| Crystal | Space group | Case | Functional | Remark | Volume [Å³/atom] | experimental value |
|---|---|---|---|---|---|---|
| Cr1 N2 Zr1 | P$\bar{6}$m2, no. 187 | - | DFT (PBEsol) | - | 9.9 | - |
| Cl3 I1 Li1 Na3 | R3m, no. 160 | +2% biaxial strain in the (0001) plane | SevenNet-l3i5+D3(BJ) (machine-learned potential) | - | 23.3 | - |
| B2 CaCd | - | - | RPBE | - | 29.5 | - |
| MgO | F-43m | - | AM05 | - | 12.1 | MgO (Fm-3m): volume = 9.34 Å³/atom (diffraction) |
| B4 Cr1 Mo2 Ti1 | Amm2, no. 38 | +2% biaxial strain in the (100) plane | PET-OMat-S (machine-learned potential) | - | 10.2 | - |
| Ca2 O6 Ta1 Zr1 | P4/mmm, no. 123 | - | r2SCAN meta-GGA | - | 13.3 | - |
| Ga1 In1 N2 | R$\bar{3}$m, no. 166 | - | GFN1-xTB (tight binding) | - | 12.6 | - |
| Ge2 Ni1 Si2 Zr1 | F222, no. 22 | - | DFT-LDA | - | 15.1 | - |
| Hf1 O4 Sn1 | P$\bar{3}$m1, no. 164 | +2% biaxial strain in the (0001) plane | PBE+D3(BJ) | - | 14.2 | - |
| Ca2CrReO6 | Fm-3m | - | MACE-MPA-0 (machine-learned potential) | - | 12.0 | - |
| C3 Ge5 Si2 | Cm, no. 8 | at 8 GPa | r2SCAN meta-GGA | - | 13.2 | - |
| Ag9 Bi1 In1 Sn1 | P3m1, no. 156 | +1% biaxial strain in the (0001) plane | DFT (PBE) | - | 20.1 | - |
| tantalum pentoxide | Pmmn, no. 59 | - | PET-OMAD-S (machine-learned potential) | doubtful | 13.8 | Ta2O5 (Pmmm): volume = 12.73 Å³/atom (diffraction) |
| O1 Pb2 Te1 | P$\bar{4}$m2, no. 115 | - | rev-vdW-DF2 | - | 26.3 | - |
| Ca3AsF3 | Pm-3m | - | PET-MAD-S 1.6 (machine-learned potential) | - | 22.0 | - |
| B4 Cr1 Pr1 | Pbam, no. 55 | - | DFT (PBE) | - | 10.6 | - |
| selenium | Pm$\bar{3}$m, no. 221 | started as Pm-3m | PBE+D3(BJ) | - | 21.8 | Se (P21/c): volume = 28.47 Å³/atom (173 K, diffraction) |
| Cu1 Ir2 | Fm$\bar{3}$m, no. 225 | - | SevenNet-0 (machine-learned potential) | - | 15.3 | - |
| Cl1 Ni3 P1 Y2 | R3m, no. 160 | -1% uniaxial strain along [0001] | DFT (PBE) | - | 17.6 | - |
| hexagonal lanthanum oxide | - | -1.6% biaxial strain in the (0001) plane | DFT (PBEsol) | - | 15.8 | unstrained La2O3 (Ia-3): volume = 18.62 Å³/atom (diffraction) |
| Cl2 Cu2 Mg3 O4 | I4/mmm, no. 139 | - | r2SCAN meta-GGA | - | 13.3 | - |
| ZrTi3S8 | Cmmm | - | GFN1-xTB (tight binding) | doubtful: it relaxed to a cell whose proportions differ from the given one's by over 8% | 19.2 | - |
| rock-salt SrO | Fm-3m | at 5 GPa | SevenNet-0+D3(BJ) (machine-learned potential) | - | 16.3 | SrO (Fm-3m) at ambient pressure: volume = 17.19 Å³/atom (298 K, diffraction) |
| Cd1 F2 I2 Sr1 | R$\bar{3}$m, no. 166 | - | PBE+D3 | - | 27.3 | - |
| α-NiS | P63/mmc | +1.5% uniaxial strain along [1-100] | PET-OMat-S (machine-learned potential) | - | 13.4 | unstrained NiS (P63/mmc): volume = 13.71 Å³/atom (300 K, diffraction) |
| HfSSe | P3m1 | - | PET-OMAD-S+D3(BJ) (machine-learned potential) | - | 21.4 | - |
| As2 Cl2 Lu1 V1 | Pm, no. 6 | - | PBE+D3(BJ) | - | 22.9 | - |
| Ge4 Ir5 Ni3 | Pmm2, no. 25 | at 2 GPa | DFT (PBEsol) | - | 13.3 | - |
| Mn1 Ni1 Zn2 | P4/mmm, no. 123 | - | DFT (PBE) | - | 12.9 | - |
| Pd12 Sb1 Sn3 | Pmm2, no. 25 | - | DFT (PBE) | - | 16.5 | - |
| Al2 Co1 Ti1 | R3m, no. 160 | - | EAM (force field) | doubtful: it relaxed to a cell whose proportions differ from the given one's by over 8% | 15.5 | - |
| Ge1 Pd1 Pt3 Si3 | Pm, no. 6 | -0.5% biaxial strain in the (010) plane | AM05 | - | 15.0 | - |